Calculated properties

[r2SCAN] B₂NP (R3m), +0.75% biaxial strain in the (0001) plane: length of lattice vector a = 2.937 Å, lattice constant c = 28.49 Å, theoretical density = 3.117 g/cm^3, mean nearest-neighbour distance = 1.692 Å, min. N–1NN distance = 1.533 Å, longest N bond length in the first coordination shell = 1.770 Å
[PBEsol] VP₂ (C2/m), +1.6% uniaxial strain along [001], other dimensions held (remark: without LO-TO splitting): highest optical phonon frequency at Γ = 449 1/cm
[HSE06] Nb2Ir3 (Immm): θD^el = 372.2 K
[vdW-DF-cx] delafossite PtCoO₂, -1.2% biaxial strain in the (0001) plane: mean Fermi speed = 4.996 10⁵ m/s, strain energy Es = 4.594 meV atom⁻¹, mean in-plane stress σ∥ (positive = tensile) = -5.786 GPa
[MACE-MPA-0+D3(BJ) (machine-learned potential)] AlAs, +2% biaxial strain in the (111) plane: volume per atom = 23 Å³/atom [observed: unstrained AlAs (F-43m): volume = 22.67 Å³/atom (diffraction)]
[r2SCAN] Li₂GaBSe₄ (I4̄): hole effective mass mh* harmonically averaged over directions = 0.454 m_0
[PET-MAD-S 1.6 (machine-learned potential)] LaZnGa₂Al₄ (P4/mmm): shear modulus (VRH average) = 38.54 GPa, polycrystalline Young's modulus (Hill) = 99.67 GPa, elastic modulus C11 = 118.2 GPa, elastic modulus C12 = 52.57 GPa, elastic modulus C13 = 56.38 GPa, elastic modulus C33 = 164.8 GPa
[r2SCAN] Cu2SiS2Te (Imm2), at 8 GPa (remark: doubtful): low-frequency dielectric constant = 10
[HSE06+BSE] CdHfN₂ (I4̄2d), on the lattice of ZnHfN2: refractive index at 589 nm including excitonic effects = 2.648
[optB88-vdW] BaPdGa3 (I4mm): N(E) within ~0.2 eV of EF = 0.483 states/eV per atom
[HSE06] Pb4GeSn3 (Amm2), -2.4% biaxial strain in the (010) plane: calculated band gap Eg = 0.0 eV
[revTPSS] Mg₅PdSn (P4/mmm): N(E) within ~0.2 eV of EF = 0.277 states/eV per atom
[PET-MAD-S 1.6 (machine-learned potential)] NbWVC₃ (Amm2): min. optical phonon freq. at Γ (imag. as negative) = 130.2 1/cm
[rSCAN] In₂AlGaPAs₃ (Cm) (remark: doubtful: it includes the strain energy of another functional's geometry): formation enthalpy = -0.5 eV atom⁻¹
[SevenNet-l3i5 (machine-learned potential)] RhNiAl₂ (P4/mmm): volume per atom = 13 Å³/atom
[HSE06] Hf₂Ti₃ZrN₆ (P3̄m1) (remark: doubtful: it includes the strain energy of another functional's geometry): formation enthalpy = -1.8 eV atom⁻¹
[optB88-vdW] Zn₃Hg₃Se₂S₄ (Cm) (remark: doubtful: it includes the strain energy of another functional's geometry): formation enthalpy = -0.5 eV atom⁻¹
[PBEsol] Ti₄SnC₂Se (P6̄m2): N(E) within ~0.2 eV of EF = 0.434 states/eV per atom, shear modulus (VRH average) = 110.3 GPa, polycrystalline Young's modulus (Hill) = 268.2 GPa, elastic modulus C11 = 293.9 GPa, elastic modulus C12 = 90.53 GPa, elastic modulus C13 = 86.57 GPa
[PBEsol] CoSb2-type IrN₂, +2.4% biaxial strain in the (010) plane, other dimensions held (remark: without LO-TO splitting): highest optical phonon frequency at Γ = 813 1/cm
[r2SCAN] D022 NbAl3 (I4/mmm), -1.5% uniaxial strain along [100]: min. optical phonon freq. at Γ (imag. as negative) = 176.1 1/cm
[r2SCAN] MgZn₃SeTe₂S (Pm): theoretical density = 4.721 g/cm^3, mean nearest-neighbour distance = 2.481 Å, length of lattice vector a = 7.213 Å, unit-cell edge length b = 4.162 Å, lattice constant c = 7.279 Å, conventional unit cell angle β = 109.2 °
[r2SCAN+rVV10] Ti₃VCr₂N₆ (C2/m): net spin moment = 0.5 μB per atom
[vdW-DF-cx] PtZn2Cu4 (I4/mmm): volume per atom = 14 Å³/atom
[r2SCAN] MgV2Rh3 (P4/mmm): net spin moment = 0.3 μB per atom